DFT results

| Crystal | Space group | Case | Functional | Remark | Result | lab value |
|---|---|---|---|---|---|---|
| Fe2Sr2OS2F2 | I4/mmm | uniaxially strained by +2% along [100], zero transverse strain | DFT (PBE) | - | DOS within ~0.2 eV of E_F 0.373 states/eV per atom; max. atomic spin moment m_s 3.454 μ_B; elastic strain energy 2.204 meV atom⁻¹; tension-positive uniaxial stress 2.594 GPa | unstrained Fe2Sr2OS2F2 (I4/mmm): ordered moment 3.3 μB (for Fe, 12 K, neutron powder diffraction) |
| Cd2SSe | R3m | +2% biaxial strain in the (0001) plane | HSE06@PBE | - | calculated E_g (direct) 1.540 eV | - |
| ZnMnHf | Ama2 | keeping the TaMnZn lattice | DFT (PBEsol) | - | DOS within ~0.4 eV of E_F 0.850 states/eV per atom | - |
| Al3P2As | P3m1 | (0001) biaxial strain, ε = -0.8% | PW91 | - | elastic strain energy 1.532 meV atom⁻¹; average in-plane stress (tensile positive) -1.426 GPa | - |
| WTiO4 | Cmmm | at 8 GPa | DFT (r2SCAN) | - | DOS within ~0.2 eV of E_F 0.563 states/eV per atom | - |
| Hf2Si3Ge5 | I-4m2 | - | rev-vdW-DF2 | - | DOS within ~0.2 eV of E_F 0.437 states/eV per atom | - |
| cubic BiBa2SbO6 | - | - | PBEsol+D3 | doubtful | direction-averaged hole mass m_h (harmonic mean) 0.700 m_0 | - |
| Al2GaN3 | Cm | uniaxially strained by -1.2% along [100] | PBE+D3(BJ) | - | calculated E_g (direct) 3.287 eV | Al2GaN3 (alloy, P63mc): band gap 4.87 eV (film, optical transmittance and reflectance) |
| WTi | Pm-3m | - | DFT (r2SCAN) | - | volumetric mass density 12.09 g/cm3; mean nearest-neighbor separation 2.744 Å; a 3.169 Å; shortest W nearest-neighbor distance 2.744 Å | - |
| Mn2FeNi3 | Pmmm | +2.25% shear strain between [010] and [100] | MEAM (force field) | doubtful: it relaxed to a cell whose proportions differ from the given one's by over 8% | elastic strain energy 1.508 meV atom⁻¹; shearing stress 1.837 GPa | - |
| SnTiPb2O6 | Fm-3m | uniaxially strained by +2% along [110] | DFT (PBEsol) | - | calculated bandgap energy 2.5 eV | - |
| CrMo2Ta3N6 | P3m1 | (0001) biaxial strain, ε = -0.5% | DFT (PBEsol) | - | DOS within ~0.4 eV of E_F 0.426 states/eV per atom; elastic strain energy 1.326 meV atom⁻¹; average in-plane stress (tensile positive) -3.753 GPa | - |